Crystal & Space group & Functional & Remark & Result & experiment \\
\hline
aluminum vanadium oxide Al$_{4}$V$_{2}$O$_{9}$ & P$\bar{3}$c1 & r2SCAN+U & the magnetic order is undecided & largest atomic moment 1.48 μB & - \\
Ru2Si & Pnma & r2SCAN, from the optical spectrum & - & plasma energy of the free electrons 3.61 eV & - \\
lanthanum lead oxide La$_{7}$Pb$_{3}$O$_{2}$ & Cmmm & r2SCAN+rVV10 & - & calculated band gap 0.0 eV & - \\
ordered Mg$_{0.2}$Cd$_{0.8}$S & I$\bar{4}$ & full matrix elements in PBEsol, on HSE06's bands & - & electron mobility from full matrix elements 310 cm²/(V s) & - \\
mercury indium sulfide thiospinel & - & AMSET without the carriers' screening of phonons (r2SCAN's bands fitted to HSE06's, with spin-orbit coupling) & - & mobility of electrons at 600 K by AMSET 131 cm²/(V s); peak power factor with electrons at 600 K by AMSET 3.1 μW/(cm K²); Seebeck coefficient with 10¹⁹ electrons per cm³ at 600 K by AMSET -133 μV/K; peak figure of merit with electrons at 600 K for an assumed lattice 0.16; mobility of electrons at 600 K by AMSET along the second-best axis 131 cm²/(V s); rate at which polar phonons scatter electrons in the pure crystal at 600 K 107.5 per ps & - \\
Ba2Pd2Sn & Fdd2 & r²SCAN & - & net moment 0.0 μB per atom & - \\
Pb(OH)Cl & Pnma & r²SCAN & - & volume 18 Å³ per atom & volume = 17.33 Å³/atom (diffraction) \\
BaSrCeBiO$_{6}$ & P$\bar{1}$ & r2SCAN+rVV10 & - & shear modulus 52 GPa; Young's modulus 135 GPa & - \\
La3AgSnSe7 & P63 & phonons at Γ and the response to a field (r2SCAN+rVV10) & - & static permittivity, as AMSET was given it 16.6; polar phonon's effective energy 22 meV & - \\
CuAu-ordered InGaSb2 & P-4m2 & HSEsol & - & volume 31 Å³ per atom & - \\
magnesium cadmium telluride Mg$_{2}$CdTe$_{3}$ & Cc & r2SCAN+rVV10 & - & shear modulus 13 GPa; Young's modulus 36 GPa & - \\
(001)-oriented RhGeS surface & P2$_{1}$/c & r²SCAN & - & surface energy 0.9 J/m² & - \\